Calculated properties

Calculations on a Hg-on-Ga substitution (Hg_Ga) in cubic MnFeNiGa (space group F4̄3m, #216) (substitution level 1/8) with r2SCAN yield a largest on-site spin moment of 3.511 μB. Calculations on a film, in (100) orientation, of Sr₂RhCuO₆ (about 10 Å thick, with carbon in place of the outermost oxygen) with HSE06 yield a largest on-site spin moment of 1.090 μB. Calculations on tetragonal Sr₂CuCrO₃S (100) (space group P4/nmm, #129) (9.7 Å slab) with r2SCAN+rVV10 yield a largest on-site spin moment of 2.454 μB. Calculations on trigonal Pu₂O₃ (space group P3̄m1, #164) with HSE12s yield a largest on-site spin moment of 4.253 μB. In the lab, it shows an ordered moment of 0.6 μB (for Pu, below 19 K, by neutron diffraction, on a polycrystal). Calculations on the (001) surface of TlFeBr4 (space group Pnna) (15.2 Å film) with HISS (remark: not the ground state) yield a largest on-site spin moment of 4.080 μB. With PBEsol, we obtain for the (001) surface of SbVO4 (space group P21/c) (5.2 Å film) (remark: not the ground state) a largest on-site spin moment of 0.000 μB. Calculations on the (101) surface of U2N2Te (space group I4/mmm) (3.7 Å film) with HSE06 yield a largest on-site spin moment of 1.525 μB. Calculations on tetragonal Cs₂ReFBr₅ (100) (space group I4mm, #107) (7.5 Å slab) with PBEsol (remark: not the ground state) yield a largest on-site spin moment of 1.515 μB.